crystal  space group  case  theory  remark  result  lab value
ZnP2  Pna21  (100) surface, 4.6 Å film  HISS  -  calculated bandgap 2.57 eV  bulk ZnP2 (P41212): band gap = 2.18 eV (single crystal, 293 K)
rhombohedral Tl2MnGeCl6  R-3  Ge_{Tl}^{×}, 30-site supercell, all Δμ = 0 relative to the elemental phases  r2SCAN  not the ground state  defect formation energy 3.08 eV  -
tetragonal Ca2Au3InGa4  P-4m2  Ca_{Au}^{×} (5-fold site), periodic cell with 30 atoms  PBEsol  -  N(E) within ~0.4 eV of EF 0.391 states/eV per atom  -
monoclinic Ag5Al7  P2/m  Sn_{Al} (next to 7 Ag and 5 Al), substitution level 1/14  LDA  doubtful: it includes the strain energy of another functional's geometry  energy of substitution 0.63 eV  -
tetragonal TaTe4  P4/mcc  -  MACE-MPA-0 (machine-learned potential)  -  cell volume per atom 29.8 A^3/atom  TaTe4 (P4cc): volume = 28.89 Å³/atom (diffraction)
hexagonal BaPtTe  P63/mmc  -  r2SCAN  -  cell length a 4.667 Å; c lattice constant 9.289 Å  -
orthorhombic Pd5Au  Cmmm  -  PET-OMat-S (machine-learned potential)  -  formation enthalpy -0.04 eV per atom  -
rhombohedral Zr3O  R-3c  W_{Zr}, 16.7% W substitution  optB88-vdW  -  N(E) within ~0.4 eV of EF 0.698 states/eV per atom  -